Calculated properties

Task: estimate the DFT-PBEsol result for MgHgZn₂S₃Se [Cm].
Answer: calculated minimum direct band gap 1.071 eV

Task: estimate the PBEsol0 result for C8H6O4 [P-1] (at 2 GPa).
Answer: calculated minimum direct band gap 4.281 eV

Task: estimate the HSE06+D3(BJ) result for hexachlorobenzene (C₆Cl₆).
Answer: calculated minimum direct band gap 4.616 eV

Q: What does LAK give for TeAsBr [C2/m] (using the TeAsI cell parameters)?
A: The calculated minimum direct band gap is 1.115 eV.

Q: What does DFT-HSE06 give for titanium orthosilicate (TiSiO₄) [I4₁/a] (+4.5% strain along the [110] axis, no transverse cell relaxation)?
A: The calculated minimum direct band gap is 3.931 eV.

Q: What does DFT-r2SCAN give for LiCoSi₂O₆ [R3]?
A: The calculated minimum direct band gap is 2.645 eV.

Task: estimate the DFT-r2SCAN result for PbTiGeO₅ [C2/c].
Answer: calculated minimum direct band gap 2.243 eV

Q: What does TASK give for post-perovskite MgGeO3 [Cmcm]?
A: The calculated minimum direct band gap is 4.725 eV.
When MgGeO3 (Pbca) is measured, the optical gap is 5.68 eV (polycrystal, 295 K, diffuse reflectance).

Task: estimate the PBEsol0 result for Zr₄Rh₄SbAs₃ [P4̄3m].
Answer: calculated minimum direct band gap 2.432 eV

Q: What does WC give for PbZrO3 [R-3c] (+3% shear strain between [1-100] and [0001])?
A: The calculated minimum direct band gap is 2.429 eV.

Q: What does DFT-PBEsol give for KZnCl3 [Pm-3m]?
A: The calculated minimum direct band gap is 2.073 eV.

Task: estimate the DFT-PBEsol result for Ba₂TiSnO₆ [P4/mmm] (+1.5% [001] uniaxial strain).
Answer: calculated minimum direct band gap 2.064 eV

Task: estimate the DFT-HSE06 result for PZT 75/25 (Pb₄Zr₃TiO₁₂) [P4/mmm] (external pressure of 2 GPa).
Answer: calculated minimum direct band gap 2.971 eV

Q: What does DFT (LDA) give for InAlCl₆ [C2] (+1% [100] uniaxial strain)?
A: The calculated minimum direct band gap is 3.676 eV.

Task: estimate the mBJ result for double perovskite MgLa₂GeO₆ (-1% (0001) biaxial strain).
Answer: calculated minimum direct band gap 4.573 eV

Task: estimate the DFT-PBEsol result for Ga₅AlP₂As₄ [Pmm2] (sheared by +1.8% between the [010] and [001] axes).
Answer: calculated minimum direct band gap 0.971 eV

Q: What does LDA (VWN) give for Cd₂HfZrN₄ [P2/m]?
A: The calculated minimum direct band gap is 2.094 eV.

Task: estimate the DFT-HSE06 result for PbAg2GeO4 [I222].
Answer: calculated minimum direct band gap 2.581 eV

Task: estimate the DFT-HSE06 result for C₄H₁₂F₄O₂S₂Ge₂ [P1̄] (external pressure of 4.5 GPa).
Answer: calculated minimum direct band gap 5.390 eV

Task: estimate the HSEsol result for YInPb₂O₇ [Imma] (using the YInRu₂O₇ cell parameters).
Answer: calculated minimum direct band gap 2.186 eV

Q: What does RS-DDH give for Zn₄InGaO₇ [P6₃/mmc]?
A: The calculated minimum direct band gap is 3.132 eV.

Q: What does HSE06+D3 give for In₂Ga₂SSe₃ [Pm] (-3.6% (001) biaxial strain, out-of-plane dimension fixed)?
A: The calculated minimum direct band gap is 2.130 eV and the harmonic mean of the directional hole effective masses is 0.389 m_0.

Q: What does DFT-HSE06 give for AgLuS₂ [R3̄m]?
A: The calculated minimum direct band gap is 3.498 eV.

Task: estimate the DFT-HSE06 result for Mg2NiO4 [Cmmm] (on the lattice of Mg2PdO4).
Answer: calculated minimum direct band gap 2.833 eV and harmonic mean of the directional hole effective masses 2.056 m_0

Task: estimate the DFT-HSE06 result for LiNb₁₃O₃₃ [C2/m] (sheared by +1.5% between the [100] and [010] axes) (remark: doubtful: the cells may differ in a second way, such as a distortion that only some of them made, so their differences needn't come from the stated change).
Answer: calculated minimum direct band gap 3.762 eV, harmonic mean of the directional hole effective masses 7.375 m_0 and E_strained − E_unstrained 0.001 meV atom⁻¹

Task: estimate the DFT-PBEsol result for cadmium silicon phosphide (CdSiP₂) [I4̄2d] (-1.5% (001) biaxial strain).
Answer: calculated minimum direct band gap 1.408 eV
As measured, unstrained CdSiP2 (I-42d) has a smallest direct gap of 2.71 eV (300 K, reflectance spectra).

Task: estimate the HSE12s result for red lead (Pb₃O₄) [P2₁/c] (using the Sn₃O₄ cell parameters).
Answer: calculated minimum direct band gap 2.993 eV

Q: What does DFT-r2SCAN give for Sc₂Ga₄AlInO₁₂ [C2] (-1% [100] uniaxial strain)?
A: The calculated minimum direct band gap is 3.451 eV.

Task: estimate the OFR2 result for Hf2PtS6 [R-3] (at 2 GPa).
Answer: calculated minimum direct band gap 1.511 eV

Task: estimate the HSE06+D3(BJ) result for C₄H₃BrN₂ [P2₁/c] (external pressure of 3 GPa).
Answer: calculated minimum direct band gap 4.327 eV

Task: estimate the RS-DDH result for C₇H₅Br₂NO₂ [P1̄].
Answer: calculated minimum direct band gap 4.975 eV

Task: estimate the HSEsol result for an isolated sheet of ScGeBiTe₄ (+0.5% in-plane biaxial strain).
Answer: calculated minimum direct band gap 1.226 eV and harmonic mean of the directional hole effective masses 0.423 m_0